When V<sub>3</sub>ZrCN<sub>3</sub> (space group Amm2) is calculated with r2SCAN, the mass per unit volume is 6.383 g cm⁻³, the mean nearest-neighbor separation is 2.032 Å, the a is 3.033 Å, the lattice constant b is 8.497 Å, the unit cell dimension c is 6.017 Å and the average distance from the V site to its 6 nearest neighbors is 2.116 Å.

When the strontium tin tungsten oxide SrSnWO<sub>6</sub> (space group P312) is calculated with r2SCAN, the mass per unit volume is 6.186 g cm⁻³, the mean nearest-neighbor separation is 2.013 Å, the a is 5.340 Å, the unit cell dimension c is 5.284 Å and the average distance from the W site to its 6 nearest neighbors is 1.927 Å.

When the barium bismuth oxide BaBi<sub>2</sub>O<sub>6</sub> (space group P-31m) is calculated with r2SCAN, the mass per unit volume is 6.875 g cm⁻³, the mean nearest-neighbor separation is 2.183 Å, the a is 5.606 Å, the unit cell dimension c is 5.779 Å and the average distance from the Ba site to its 6 nearest neighbors is 2.731 Å. In experiments on BaBi2O6 (P-31m), a = 5.576, c = 5.785 Å (powder, diffraction).

When Ge<sub>2</sub>Sn<sub>7</sub>C (space group R3m) is calculated with r2SCAN, the mass per unit volume is 5.702 g cm⁻³, the mean nearest-neighbor separation is 2.561 Å, the a is 4.312 Å, the unit cell dimension c is 53.61 Å and the average first-shell bond length around the Sn site is 2.699 Å.

When Fr<sub>6</sub>H<sub>2</sub>Br<sub>3</sub>Cl (space group Cm) is calculated with r2SCAN, the mass per unit volume is 4.942 g cm⁻³, the mean nearest-neighbor separation is 3.494 Å, the a is 26.37 Å, the lattice constant b is 5.016 Å, the unit cell dimension c is 8.691 Å and the cell angle beta (conventional cell) is 109.2 deg.

When intermetallic LuYPd<sub>4</sub>Al<sub>2</sub> (space group P-6m2) is calculated with r2SCAN, the mass per unit volume is 8.407 g cm⁻³, the mean nearest-neighbor separation is 2.685 Å, the a is 4.328 Å, the unit cell dimension c is 9.055 Å and the average distance from the Lu site to its 8 nearest neighbors is 2.921 Å.

We ran r2SCAN on the magnesium platinum silicide MgPtSi (space group F-43m) and found that its mass per unit volume is 7.886 g cm⁻³, its mean nearest-neighbor separation is 2.567 Å, its a is 5.929 Å and its average distance from the Si site to its 4 nearest neighbors is 2.567 Å.

When intermetallic Co<sub>3</sub>Pt<sub>6</sub>Cu<sub>2</sub>Ni (space group C2/m) is calculated with r2SCAN, the mass per unit volume is 15.73 g cm⁻³, the mean nearest-neighbor separation is 2.628 Å, the a is 4.692 Å, the lattice constant b is 8.093 Å, the unit cell dimension c is 8.659 Å and the cell angle beta (conventional cell) is 100.1 deg.

When intermetallic YAgZn (space group P-6m2) is calculated with r2SCAN, the mass per unit volume is 6.880 g cm⁻³, the mean nearest-neighbor separation is 2.803 Å, the a is 4.543 Å, the unit cell dimension c is 3.540 Å and the average distance from the Zn site to its 3 nearest neighbors is 2.623 Å.

We ran r2SCAN on the niobium cobalt ruthenium silicide NbCoRuSi<sub>2</sub> (space group I-4m2) and found that its mass per unit volume is 7.447 g cm⁻³, its mean nearest-neighbor separation is 2.399 Å, its a is 3.775 Å, its unit cell dimension c is 9.670 Å and its average distance from the Ru site to its 4 nearest neighbors is 2.272 Å.

When intermetallic ZnInSn (space group P4/nmm) is calculated with PBEsol, the mass per unit volume is 7.033 g cm⁻³, the mean nearest-neighbor separation is 2.771 Å and the average distance from the Sn site to its 8 nearest neighbors is 3.025 Å.

We ran PBEsol on HfTe (space group Pnma) and found that its mass per unit volume is 11.01 g cm⁻³, its mean nearest-neighbor separation is 2.855 Å, its a is 7.398 Å, its lattice constant b is 3.659 Å, its unit cell dimension c is 6.822 Å and its average distance from the Hf site to its 8 nearest neighbors is 2.974 Å.

We ran r2SCAN on intermetallic K<sub>3</sub>Ag<sub>3</sub>Bi<sub>2</sub> (space group R-3m) and found that its mass per unit volume is 5.553 g cm⁻³, its mean nearest-neighbor separation is 3.147 Å, its a is 6.196 Å, its unit cell dimension c is 23.18 Å and its average distance from the Bi site to its 3 nearest neighbors is 2.810 Å.

We ran HSE06 on the barium copper selenide BaCu<sub>2</sub>Se<sub>2</sub> (space group P-3m1) and found that its mass per unit volume is 6.061 g cm⁻³, its mean nearest-neighbor separation is 2.660 Å, its a is 4.273 Å, its unit cell dimension c is 7.316 Å and its average distance from the Ba site to its 6 nearest neighbors is 3.214 Å.

We ran r2SCAN on Ru2ZnP (space group P4/mmm) and found that its mass per unit volume is 9.695 g cm⁻³, its mean nearest-neighbor separation is 2.506 Å, its a is 2.891 Å, its unit cell dimension c is 6.117 Å and its average distance from the Zn site to its 14 nearest neighbors is 2.782 Å.

When ordered Si<sub>0.75</sub>Ge<sub>0.25</sub>S<sub>2</sub> (space group I-42m) is calculated with r2SCAN+D3(BJ), the mass per unit volume is 2.706 g cm⁻³, the mean nearest-neighbor separation is 2.152 Å, the a is 4.788 Å, the unit cell dimension c is 22.13 Å, the average distance from Ge to its 4 nearest neighbors is 2.232 Å and the average distance from Si to its 4 nearest neighbors is 2.147 Å.